[r2SCAN] SnS-based alloy (SnSe fraction: 50%, dopant: Li, doping level: 10^19.6/cm³, growth temp.: 450 °C, anion share: 1) (remark: in holes, at the solubility limit): log10 of the doping limit per cubic centimeter = 20.26
[HSE06+D3] InBiP2S6 [P2_1, no. 4]: total magnetic moment per atom = 0.00 Bohr magnetons per atom
[G0W0 from r2SCAN] RbSb4O6I [P6/mmm]: computed G₀W₀ gap = 4.16 eV
[r²SCAN] scandium(III) oxide [P-3m1, no. 164]: density = 4.17 g/cm³, energy relative to the most stable decomposition products = 127 meV/atom, atomization energy per atom = 7.05 eV/atom [measured: Sc2O3 (Ia-3): cohesive energy = 7.03 eV per atom (with the zero-point motion left in, extrapolated to 0 K, from enthalpies of formation and atomisation); Sc2O3 (cubic, Ia-3): density = 3.86 g/cm³ (293 K)]